First-principles data

crystal & space group & method & atomic volume [Å³ per atom] & experimental value \\
\hline
MoK2Br6 & No. 128 & r2SCAN+rVV10 & 30 & - \\
GeSbAsTe & No. 160 & vdW-DF3-opt2 & 28 & - \\
MoNaK2F6 & No. 225 & r2SCAN & 15 & volume 15.36 Å³/atom (diffraction) \\
UMg3N4 & No. 139 & r2SCAN & 11 & - \\
WMn2F7 & No. 5 & r2SCAN+U & 14 & - \\
NbCoF6 & No. 2 & r2SCAN+U & 14 & - \\
orthorhombic thallium pertechnetate & No. 62 & r2SCAN & 17 & - \\
V3MgO4 & No. 160 & r2SCAN+U & 10 & - \\
TiBa3S5 & No. 140 & r2SCAN & 28 & volume 27.40 Å³/atom (diffraction) \\
Rb3(OH)3·2H2O & No. 6 & PBEsol & 12 & - \\
Sn3Ir4Zr4 & No. 215 & r2SCAN & 23 & - \\
Rb2NaCrF5 & P4/mmm & HSE06 & 18 & - \\
Mn2MgSr2P2O2 & No. 119 & r2SCAN & 17 & - \\
TlMgY & No. 186 & r2SCAN & 25 & TlMgY (P-62m): volume 24.92 Å³/atom (diffraction) \\
YRbSe2 & No. 166 & r2SCAN+rVV10 & 30 & - \\
Sn7Ni2Ce3 & No. 65 & r2SCAN & 24 & volume 23.71 Å³/atom (diffraction) \\
Tl3SbS4 & No. 2 & PBE & 32 & Tl3SbS4 (P1): volume 27.74 Å³/atom (diffraction) \\
LiNaSi3O7 & No. 29 & r2SCAN & 13 & - \\
Sn2P2Se6 & C2/m & optB86b-vdW & 28 & Sn2P2Se6 (P21/c): volume 25.23 Å³/atom (diffraction) \\
Ba2AsO & No. 87 & r2SCAN+rVV10 & 28 & - \\
Cs2ZrF6 (cesium hexafluorozirconate) & No. 164 & r2SCAN & 20 & volume 19.81 Å³/atom (diffraction) \\
UAl3 & Pm-3m & PBE & 20 & volume 19.23 Å³/atom (diffraction) \\
CoCrSi & No. 62 & r2SCAN & 12 & - \\
MnZnTe2 & No. 115 & r2SCAN & 30 & - \\
Ca(ClO2)2 (calcium chlorite) & No. 68 & r2SCAN & 15 & volume 14.84 Å³/atom (293 K, diffraction) \\
TiBH & No. 166 & PBE & 8 & - \\
KCaCl3 & Pm-3m & r2SCAN+rVV10 & 30 & - \\
GaI3 & I222 & r2SCAN+D4 & 42 & GaI3 (P21/c): volume 41.08 Å³/atom (diffraction) \\
Sc3Ni2Te2 & P-3m1 & r2SCAN & 21 & - \\
PdV5 & No. 12 & PBE & 14 & - \\
Nd2Rh3Ge5 & Ibam & PBE & 19 & Nd2Rh3Ge5 (C2/c): volume 18.14 Å³/atom (diffraction) \\
TiRb2I2Br4 & No. 139 & r2SCAN+rVV10 & 34 & - \\